DFT results

HSE06 hybrid DFT run on Sr4TaNbO9 (P3c1) finished: calculated bandgap energy = 5.5 eV
r2SCAN meta-GGA run on MnPd2PtNi4 (No. 123) finished: average DOS within approximately ±0.2 eV of the Fermi level = 0.980 states/eV per atom, spin polarisation of the electronic states near the Fermi level = -67.25 %, maximum local spin moment = 3.967 μ_B, mL (most magnetic element) = 0.008 μ_B
GGA-PBEsol run on TiW2MoCo8 (No. 156) finished: mean atomic volume = 12 Å³/atom
GGA-PBEsol run on RuIrO4 (No. 65), under uniaxial strain of +1% in the [010] direction finished: calculated bandgap energy = 0.0 eV
MACE-MPA-0 (machine-learned potential) run on Cu10AlSn (No. 189) finished: heat of formation = -0.1 eV per atom
rVV10 run on XeCl2 (I4/mmm) (remark: doubtful) finished: hole conductivity effective mass (directional harmonic mean) = 7.404 mₑ
r2SCAN+rVV10 run on W3Sn (Pm-3n) finished: average DOS within approximately ±0.2 eV of the Fermi level = 0.483 states/eV per atom
TM run on Ba2MgAgAl4 (No. 12), uniaxially strained by +1.6% along [010], zero transverse strain finished: average DOS within approximately ±0.2 eV of the Fermi level = 0.701 states/eV per atom
GGA-PBEsol run on Cd3Be2Se4Te (No. 160), uniaxially strained by +3% along [0001], zero transverse strain finished: calculated bandgap energy = 0.0 eV
MGGAC run on PuIr3B2 (No. 191), (0001) biaxial strain, ε = +2.4% finished: average DOS within approximately ±0.2 eV of the Fermi level = 0.299 states/eV per atom, spin polarisation of the electronic states near the Fermi level = 55.96 %, maximum local spin moment = 5.337 μ_B
r2SCAN+SOC run on RhPtAgAl (No. 216) finished: mean atomic volume = 15 Å³/atom
SevenNet-0 (machine-learned potential) run on wolframite-type MgWO4 (No. 13), (001) biaxial strain, ε = +0.5% finished: strain energy Es = 0.360 meV/atom, mean in-plane stress σ∥ (positive = tensile) = 1.009 GPa
r2SCAN+SOC run on Ta3Ru3GeSi2 (P-62m), on the lattice of Hf3Ru3GeSi2 finished: average DOS within approximately ±0.2 eV of the Fermi level = 0.933 states/eV per atom
HSE03 run on UIr2 (Fd-3m) finished: calculated bandgap energy = 0.0 eV; vs experimental value: band gap 0 eV (a metal, no gap)
GGA-PBEsol run on MoWN4 (No. 187), (11-20) biaxial strain, ε = +2% finished: calculated bandgap energy = 0.9 eV
PET-OMAD-S (machine-learned potential) run on La3Pd4Ga4 (No. 71) (remark: doubtful: it relaxed to a cell whose proportions differ from the given one's by over 8%; without LO-TO splitting) finished: highest-frequency Γ mode without LO–TO splitting = 208 cm^-1
SCAN run on Hf2Pt3Si4 (No. 164) finished: calculated bandgap energy = 0.0 eV
HISS run on MnFe4Al3 (No. 123) (remark: doubtful: it relaxed to a cell whose proportions differ from the given one's by over 8%) finished: net spin moment = 1.9 μ_B/atom
GGA-PBEsol run on tetragonal Zn3P2, under uniaxial strain of +2.4% in the [001] direction finished: mean atomic volume = 18 Å³/atom; vs experimental value: unstrained Zn3P2 (P42/nmc): volume 18.59 Å³/atom (diffraction)
SevenNet-l3i5 (machine-learned potential) run on Ni5Ag4 (No. 87) finished: heat of formation = 0.3 eV per atom
EV93 run on Cu2Co7Ni (No. 156), 20 GPa finished: average DOS within approximately ±0.2 eV of the Fermi level = 0.717 states/eV per atom, spin polarisation of the electronic states near the Fermi level = -59.87 %, maximum local spin moment = 1.619 μ_B
r2SCAN meta-GGA run on Sr3BiO6 (No. 148), under uniaxial strain of +0.5% in the [0001] direction finished: strain energy Es = 0.059 meV/atom, uniaxial normal stress (compression negative) = 0.450 GPa
r2SCAN meta-GGA run on Zn3Al2O6 (No. 160) finished: mean atomic volume = 10 Å³/atom
r2SCAN meta-GGA run on FeNi2B (No. 62), +1.5% (001) biaxial strain, out-of-plane dimension fixed finished: average DOS within approximately ±0.4 eV of the Fermi level = 0.597 states/eV per atom, spin polarisation of the electronic states near the Fermi level = -42.42 %, maximum local spin moment = 2.832 μ_B
GGA-PBEsol run on Pb4SSe3 (No. 65) finished: heat of formation = -0.5 eV per atom
r2SCAN meta-GGA run on AlNb4Mo5 (No. 123) finished: average DOS within approximately ±0.2 eV of the Fermi level = 0.757 states/eV per atom
r2SCAN meta-GGA run on CoNiSn (No. 189) finished: heat of formation = 0.3 eV per atom
HISS run on NpI3 (No. 176) (remark: not the ground state) finished: mean atomic volume = 39 Å³/atom
HSE12+SOC run on V4C3 (No. 166) finished: average DOS within approximately ±0.2 eV of the Fermi level = 0.289 states/eV per atom
evGW@r2SCAN run on LaVO4 (No. 88) finished: calculated bandgap energy = 6.1 eV; vs experimental value: LaVO4 (monoclinic monazite, P21/c): band gap 3.4 eV (powder, 300 K, diffuse reflectance)
r2SCAN meta-GGA run on KGa6 (No. 221) finished: ρ = 3.531 g/cc, mean NN distance = 2.640 Å, a = 5.992 Å, average of the 5 shortest interatomic distances from the Ga site = 2.531 Å
PET-MAD-S 1.6 (machine-learned potential) run on cotunnite HfO2 (Pnma), -1% uniaxial strain along [010] finished: strain energy Es = 0.849 meV/atom, uniaxial normal stress (compression negative) = -2.860 GPa